CaCo3V4O12 (Im-3): theory against experiment

### Lattice constant a
| source | value | notes |
|---|---|---|
| DFT (r2SCAN) | 7.314 Å | calculated |
| experiment | 7.343 Å | - |